DFT results

DFT-r2SCAN gives Dy2Co2I (space group P63/mmc) a volume of 23.1 Å³ per atom.
r2SCAN+rVV10 gives In7NbSe20 (space group P1) a volume of 28.1 Å³ per atom.
DFT-r2SCAN predicts that CuGa5Se8 (space group C2) has a volume of 24.0 Å³ per atom.
DFT-r2SCAN gives Rh3Te8 (space group R-3) a volume of 25.0 Å³ per atom.
r2SCAN+U predicts that Mg2GeO4 (space group Fd-3m) has a volume of 10.0 Å³ per atom. In experiments on it, the volume is 10.01 Å³/atom (diffraction).
DFT-r2SCAN gives La2Rh2Cd (space group P4/mbm) a volume of 23.3 Å³ per atom.
DFT-PBEsol gives BaLa3Te4 (space group Cmmm) a volume of 34.4 Å³ per atom.
DFT-r2SCAN predicts that Ti24Ge8C16O (space group P-6m2) (NM calculation) has a volume of 12.1 Å³ per atom.